DFT (r2SCAN) predicts that L10 platinum manganese has a crystal density of 14.13 g/cm^3, an atomization energy per atom of 5.21 eV per atom and a DOS at the Fermi level of 0.088 per eV per atom.
PBE0 predicts that MnB2O4 in I-4, tetragonal has a bandgap calculated with the PBE0 hybrid functional of 6.65 eV.
DFT (r2SCAN) gives CsFeF4 in I-42m, tetragonal a magnetic moment of 0.83 μB per atom.
r2SCAN+rVV10 predicts that HfSeS in P3m1, trigonal has a crystal density of 6.74 g/cm^3, a decomposition energy (negative if stable) of 2 meV per atom and an atomization energy per atom of 5.83 eV per atom.
hybrid DFT (HSE06) predicts that TiRhAs in F-43m, cubic has a calculated band gap of 1.63 eV.
DFT (r2SCAN) gives AgRuF6 in R-3, rhombohedral a ΔEf of -1.85 eV per atom.
DFT (r2SCAN) gives MnNiGe in P4/nmm a calculated band gap of 0.00 eV.
hybrid DFT (HSE06) predicts that Mg2HgF6 in Pbcn, orthorhombic has a calculated min. direct gap of 4.71 eV.
DFT (r2SCAN) gives EuPtGaSn in Cmc2_1, orthorhombic a largest atom-resolved magnetic moment of 6.79 Bohr magnetons, a saturation magnetization of 0.92 T, a magnitude of the spin polarization at the Fermi level of 43 % and a magnetic energy difference ΔE = E_other − EFM (lowest-energy other order) of 1 meV per magnetic atom.
hybrid DFT (HSE06) gives Y3O3BrCl2 in Pmmn a calculated band gap of 6.13 eV.
r2SCAN+rVV10 predicts that B4O5F2 in P1, triclinic has a V/N of 11.4 Å3/atom.
DFT (PBE) gives PbF2 (lead fluoride) in P4_12_12, tetragonal a V/N of 20.3 Å3/atom. Measurements on PbF2 (Fm-3m) find a volume of 17.38 Å³/atom (diffraction).
r2SCAN+rVV10 predicts that Ag2InAlTe4 in I-4 has a ΔEf of -0.36 eV per atom.
DFT (r2SCAN) gives Gd2C (digadolinium carbide) in R-3m, rhombohedral a V/N of 23.6 Å3/atom.
hybrid DFT (HSE06) predicts that InGaAl2Sb4 in I-4, tetragonal has a calculated min. direct gap of 1.27 eV.
DFT (PBE) gives Cs2PdBi2 in Cmcm a V/N of 43.2 Å3/atom.
DFT (r2SCAN) predicts that Th2CoAuPb2 in I-42d, tetragonal has a crystal density of 12.06 g/cm^3 and an atomization energy per atom of 4.77 eV per atom.
HSEsol predicts that SrCuSeF in P4/nmm, tetragonal has a calculated min. direct gap of 2.49 eV, a crystal density of 5.86 g/cm^3 and a decomposition energy (negative if stable) of -35 meV per atom. In the lab, SrCuSeF (P4/nmm) shows an optical gap of 2.8 eV (at an unstated temperature, by optical transmission, on a film).
DFT (r2SCAN) predicts that EuB3O6 in R3 has a ΔEf of -2.75 eV per atom.
DFT (r2SCAN) gives TlFeSe2 in C2/m, monoclinic a ΔEf of -0.49 eV per atom.
DFT (r2SCAN) gives OsTeSe in P2_13, cubic a ΔEf of -0.18 eV per atom.
DFT (PBE) predicts that KLi2BSe3 in P2_1/m, monoclinic has a crystal density of 2.49 g/cm^3, a decomposition energy (negative if stable) of 57 meV per atom and an atomization energy per atom of 3.46 eV per atom.
DFT (r2SCAN) gives Fe2P-type MnFeP a ΔEf of -0.54 eV per atom.
DFT (PBE) gives SrFeH8 in P42/nmc (no spin) a crystal density of 3.04 g/cm^3 and an atomization energy per atom of 2.67 eV per atom.
PBE0 predicts that NaBeF3 in Pm-3m has a calculated min. direct gap of 11.54 eV and a crystal density of 3.39 g/cm^3.
r2SCAN+rVV10 predicts that Bi2ScO4Cl in P4/mmm, tetragonal has a magnetic moment of 0.00 μB per atom.
r2SCAN+U gives Cu2FeVO4 in P2/m, monoclinic a V/N of 11.3 Å3/atom.
r2SCAN linear response predicts that Li2NiVO4 in Cm, monoclinic has a width of the magnon spectrum calculated by linear response of 114 meV, a θCW (linear response) of -320 K and a spin-wave velocity vsw from linear-response theory of 45.2 km s⁻¹.
r2SCAN+U predicts that Sr2Co3O8 in P-1, triclinic has a ΔEf of -1.68 eV per atom.
DFT (r2SCAN) predicts that LaY2GaO6 in Cmc2_1, orthorhombic has a ΔEf of -3.40 eV per atom.
r2SCAN+D4 predicts that ZrCl2 (zirconium dichloride) in C2/m, monoclinic has a ΔEf of -1.90 eV per atom. Experimentally, ZrCl2 (phase not stated) has a formation enthalpy of -120 kcal/mol (single crystal, 298.15 K).
DFT (r2SCAN) predicts that 2H-AuAlO2 in P63/mmc has a V/N of 11.2 Å3/atom.